Q: What does DFT-PBE give for the (010) surface of Al3Ga3As4Sb2 (Cm) (18.8 Å film)?
A: The calculated E_gap is 0.64 eV.

Q: What does DFT-r2SCAN give for the (001) surface plane of NiAl (Pmmn, orthorhombic) (15.3 Å thick film) (remark: doubtful: it includes the strain energy of another functional's geometry)?
A: The surface energy σ is 1.35 J m⁻².

Q: What does DFT-PBEsol give for a neutral Ta-site vacancy (v_Ta) (6-fold site) in Ta₃VO₁₀ (P-4, tetragonal) (28-atom simulation cell) (remark: doubtful: the moment doesn't fit the electron count, so bands are partly filled on this k-mesh)?
A: The total spin moment ms of the cell is 4.894 μB and the highest spin moment of any atom is 1.352 μB.

Task: estimate the PET-OMAD-S (machine-learned potential) result for ZrNbSn₄S₆Se₆ (P3m1, trigonal) (remark: doubtful: it includes the strain energy of another functional's geometry).
Answer: formation energy per atom -0.62 eV per atom

Task: estimate the DFT-PBE result for the (110) surface plane of Cs₂Ni₃Se₄ (Fmmm, orthorhombic) (5.4 Å thick film).
Answer: electron work function 2.90 eV

Task: estimate the BLYP result for a thin (111)-oriented layer of Na₂S (thickness ≈ 11 Å, Li substituted for the outermost Na).
Answer: valence band maximum below the vacuum level 4.70 eV

Q: What does rev-vdW-DF2 give for HfZr4N5 (R-3m)?
A: The DOS within ~0.4 eV of EF is 0.321 states/eV per atom.

Q: What does HSE06@PBE give for the (100) surface plane of Li₂GeO₃ (Cmc2₁, orthorhombic) (14.5 Å thick film)?
A: The calculated E_gap is 5.65 eV.
Experiment gives bulk Li2GeO3 (Cmc21) an optical gap of 6.0 eV.

Q: What does DFT-r2SCAN give for the (001) surface plane of rock-salt BaO (5.5 Å thick film)?
A: The mean NN distance is 2.476 Å, the vertical distance between the film's topmost and bottommost nuclei is 2.712 Å and the minimum distance between any two atoms is 2.476 Å.

Task: estimate the DFT-r2SCAN result for the (11-20) surface plane of AlNbN₂ (R-3m, rhombohedral) (4.3 Å thick film).
Answer: electron work function 3.78 eV

Task: estimate the DFT-PBEsol result for Cd₂HgS₂Te (P3m1, trigonal).
Answer: elastic modulus C44 12.09 GPa, Poisson's ratio from the Hill-averaged bulk and shear moduli 0.371, polycrystalline P-wave velocity 3.414 km s⁻¹, shear sound speed (polycrystalline) 1.544 km s⁻¹ and Debye temperature from elastic wave velocities 170.7 K

Task: estimate the DFT-PBE result for Ga incorporated on the Bi sublattice (GaBi) (site 2 of 4) in a sheet of Bi₄SSe₅ (1-in-8 replacement).
Answer: electron affinity (EA) 4.78 eV

Q: What does DFT-PBE give for Te incorporated on the S sublattice (TeS) (site 2 of 5) in Cd₂HgZn₂S₅ (Cm, monoclinic) (1-in-15 replacement)?
A: The substitutional energy is 0.45 eV.

Q: What does vdW-DF-C09 give for a sheet of BiSbTe3 (C2/m) (1 layer)?
A: The electron affinity (EA) is 4.29 eV.

Task: estimate the revPBE result for a Mo substitutional (MoW) in alpha-W (1-in-32 replacement).
Answer: DOS within ~0.4 eV of EF 0.458 states/eV per atom

Q: What does DFT-r2SCAN give for SiGe (P-3m1, trigonal)?
A: The unit-cell edge length a is 3.908 Å and the length of lattice vector c is 12.92 Å.

Task: estimate the DFT-r2SCAN result for the (100) surface of Ag2CuSn (Pmn21) (9.2 Å film).
Answer: electron work function 4.55 eV

Task: estimate the DFT-PBE result for the (11-20) surface plane of K₄ZnP₂ (R-3m, rhombohedral) (5.7 Å thick film).
Answer: mean NN distance 2.772 Å, vertical distance between the film's topmost and bottommost nuclei 3.413 Å and minimum distance between any two atoms 2.220 Å

Task: estimate the DFT-PBEsol result for alpha-quartz SiO₂.
Answer: unit-cell edge length a 4.949 Å, length of lattice vector c 5.442 Å, D_calc 2.592 g cm⁻³, mean NN distance 1.621 Å and minimum distance between any two atoms 1.621 Å
In the lab, SiO2 (P3221) shows a = 4.913, c = 5.404 Å (quartz (low, below 573 C)) and a density of 2.65 g/cm³ (β-quartz (low-temperature, trigonal), 298 K).

Task: estimate the DFT-PBEsol result for a neutral Nb interstitial in LaNbO4 (I41/a) (24-atom cell, from the pure elements).
Answer: E_f 2.60 eV

Task: estimate the DFT (LDA) result for a neutral Ga-site vacancy (VGa) (next to 4 P) in Ga₂AlP₂As (P3m1, trigonal) (pure-element reservoirs, 24-atom supercell) (remark: doubtful).
Answer: E_f 4.15 eV

Task: estimate the DFT-PBE result for GeSiO₄ (C2, monoclinic).
Answer: calculated largest Eg near the Fermi energy 3.724 eV and calculated gap between the highest occupied and lowest unoccupied levels 3.724 eV

Task: estimate the vdW-DF-C09 result for a neutral Al-site vacancy (VAl) (4-fold site) in a sheet of H₂Al₂SO₃ (32-atom simulation cell) (remark: doubtful).
Answer: valence band maximum below the vacuum level 5.89 eV

Q: What does DFT (LDA) give for the (010) surface of orthorhombic NiGe (Pnma) (3.5 Å film) (remark: doubtful: it includes the strain energy of another functional's geometry)?
A: The surface energy σ is 1.66 J m⁻².